{"compound": "Cs2Sb", "space_group": "Pnma", "method": "r²SCAN+rVV10", "volume [Å³ per atom]": 47, "experiment": "volume 46.27 Å³/atom (diffraction)"}
{"compound": "Cs3Bi2V3O12", "space_group": "R-3c", "method": "r2SCAN meta-GGA", "volume [Å³ per atom]": 21}
{"compound": "KTlIn2TeSe3", "space_group": "C2/c", "method": "r²SCAN+rVV10", "volume [Å³ per atom]": 32}
{"compound": "Ru4Ge3Si", "space_group": "R3", "method": "r2SCAN meta-GGA", "volume [Å³ per atom]": 14}
{"compound": "ZnInGeAs3", "space_group": "C222_1", "method": "r²SCAN+rVV10", "volume [Å³ per atom]": 24}
{"compound": "Be4S5", "space_group": "C2/c", "method": "r2SCAN meta-GGA", "volume [Å³ per atom]": 15}
{"compound": "Li2YAg2Te4", "space_group": "P-3m1", "method": "r²SCAN+D4", "volume [Å³ per atom]": 26}
{"compound": "Ca3Y2Te3Se2", "space_group": "R3m", "method": "r2SCAN meta-GGA", "volume [Å³ per atom]": 29}
{"compound": "CaMgP2Se6", "space_group": "R3", "method": "rev-vdW-DF2", "volume [Å³ per atom]": 25}
{"compound": "Mg4Zr7N11", "space_group": "C2/m", "method": "r²SCAN+rVV10", "volume [Å³ per atom]": 12}
{"compound": "K4MgPtS4", "space_group": "Pccm", "method": "HSE06 hybrid DFT", "volume [Å³ per atom]": 27}
{"compound": "Tl2SrSb4Si4O20", "space_group": "Pc", "method": "r²SCAN+rVV10", "volume [Å³ per atom]": 14}
{"compound": "MgFeAlO4", "space_group": "Imma", "method": "r²SCAN+U", "volume [Å³ per atom]": 10}
{"compound": "Mg4HgCd2ZnSb16", "space_group": "I222", "method": "r²SCAN+rVV10", "volume [Å³ per atom]": 31}
{"compound": "tetragonal MoSi2", "method": "r2SCAN meta-GGA", "volume [Å³ per atom]": 13, "experiment": "volume 13.42 Å³/atom (diffraction)"}
{"compound": "tetragonal LaC2", "space_group": "I4/mmm", "method": "rev-vdW-DF2", "volume [Å³ per atom]": 17, "experiment": "volume 16.95 Å³/atom (diffraction)"}
{"compound": "BaLaY3Si3O13", "space_group": "P-3", "method": "r2SCAN meta-GGA", "volume [Å³ per atom]": 13}
{"compound": "HfZrRuTe", "space_group": "P4/nmm", "method": "r2SCAN meta-GGA", "volume [Å³ per atom]": 20}
{"compound": "Bi2Ti2O7", "space_group": "I-42d", "method": "r²SCAN+rVV10", "volume [Å³ per atom]": 13}
{"compound": "PbO", "space_group": "R3", "method": "r2SCAN meta-GGA", "volume [Å³ per atom]": 21, "experiment": "PbO (P4/nmm): volume 19.64 Å³/atom (diffraction)"}
{"compound": "YTiO3", "space_group": "Cc", "method": "r²SCAN+U", "volume [Å³ per atom]": 13, "experiment": "YTiO3 (Pnma): volume 11.47 Å³/atom (127 K, diffraction)"}
{"compound": "Zr2TaBeB5", "space_group": "P3m1", "method": "r2SCAN meta-GGA", "volume [Å³ per atom]": 10}
{"compound": "Y3AlTe4Se2", "space_group": "Cmc21", "method": "r²SCAN+rVV10", "volume [Å³ per atom]": 30}
{"compound": "ErYSe2", "space_group": "P4/mmm", "method": "r2SCAN meta-GGA", "volume [Å³ per atom]": 23}